C5H7N5O6 (P-1): theory against experiment

### Volume
| source | value | notes |
|---|---|---|
| r2SCAN+rVV10 | 8.69 Å³/atom | calculated |
| expt. | 9.41 Å³/atom | 294 K, diffraction |